formula  space group  case  method  remark  calculated band gap [eV]  measured
Mo6NbTa5  No. 71  -  GGA-PBEsol  -  0.0  -
ordered Al0.5Ga0.5N  No. 156  +2.4% [11-20] uniaxial strain, lateral dimensions fixed  HSE06 hybrid DFT  -  3.6  -
C6Ge3HfTa2  No. 156  -  HSE06 hybrid DFT  -  0.0  -
Zn4In2AsPN8  Pm  -  mBEEF  -  1.7  -
MoO8Pb2W  No. 82  using the Ba2MoWO8 cell parameters  HSE06 hybrid DFT  -  4.6  -
AgNiSi2Zr  No. 119  -  TM  -  0.0  -
AgCd2GaO4  No. 39  -  DFT-LDA  -  0.0  -
wurtzite manganese telluride  -  under biaxial strain of +1% in the (10-10) plane  GGA-PBEsol  not the ground state  0.0  MnTe (P63mc): band gap = 2.4 eV (film, UV-Vis absorption)